{"formula": "La₂ScInO₆ (lanthanum scandium indium oxide)", "sg": "P2₁/c, #14", "case": "(010) slab, d_slab = 5.9 Å", "xc": "DFT-PBEsol", "EA [eV]": 2.61}
{"formula": "CaMoO₄ (calcium molybdenum oxide)", "case": "slab cut parallel to the (001) plane, ~8 Å thick, outermost O replaced by S", "xc": "HSE06@PBE", "calculated smallest valence-to-conduction band gap at the same k-point [eV]": 2.903}
{"formula": "TiPdSi₂ (titanium palladium silicide)", "sg": "P2₁/m, #11", "case": "(010) slab, d_slab = 3.5 Å", "xc": "WC", "surface energy γ [J/m^2]": 1.63}
{"formula": "NbSiC2", "sg": "R3m", "case": "neutral Nb vacancy, 28-atom cell", "xc": "DFT-PBE", "mean outward NN displacement Δr around the defect [Å]": 0.094, "max. displacement of host atoms [Å]": 0.105}
{"formula": "CrSbS₃", "sg": "P3m1, #156", "xc": "rev-vdW-DF2", "electronic DOS in a window of about ±0.2 eV centered on the Fermi energy [states/eV per atom]": 0.440, "spin polarization ratio near the Fermi energy [%]": 92.15, "maximum spin magnetic moment on a single atom [Bohr magnetons]": 2.883, "experiment": "CrSbS3 (Pnma): ordered moment 2.37 μB (for Cr, neutron powder diffraction)"}
{"formula": "BaSrHf2O6", "sg": "Cmmm", "xc": "SCAN", "calculated band gap [eV]": 4.14}
{"formula": "SrCeO₃ (strontium cerium oxide)", "sg": "P3m1, #156", "case": "(112̄0) slab, d_slab = 3.9 Å", "xc": "DFT-PBE", "ionization potential [eV]": 4.48}
{"formula": "MoReS₂Te₂", "sg": "Imm2, #44", "case": "As_Te (next to 2 Mo and 1 Re), dopant: As, 25%", "xc": "DFT-PBEsol", "electronic DOS in a window of about ±0.4 eV centered on the Fermi energy [states/eV per atom]": 0.313}
{"formula": "MgZnO₂ (magnesium zinc oxide)", "sg": "P3m1, #156", "case": "(112̄0) slab, d_slab = 4.9 Å", "xc": "SevenNet-l3i5 (machine-learned potential)", "surface energy γ [J/m^2]": 1.13}
{"formula": "Al₅P₂As₃", "sg": "R3m, #160", "case": "Se_As (site 1 of 3), 1-in-9 replacement", "xc": "DFT-r2SCAN", "lattice parameter a [Å]": 3.949, "c-axis lattice parameter [Å]": 48.45, "average distance from the impurity site to the 4 nearest atoms [Å]": 2.531, "relative change in volume per atom [%]": -0.326}
{"formula": "RbSbF6", "sg": "R-3", "case": "(11-20) surface, 11.6 Å film", "xc": "HSEsol", "calculated band gap [eV]": 7.59}
{"formula": "beta-MgPd₃", "sg": "Pm3̄m, #221", "case": "neutral V_Pd, cell size N_atoms = 32", "xc": "DFT-PBEsol", "remark": "doubtful", "electronic DOS in a window of about ±0.4 eV centered on the Fermi energy [states/eV per atom]": 0.796}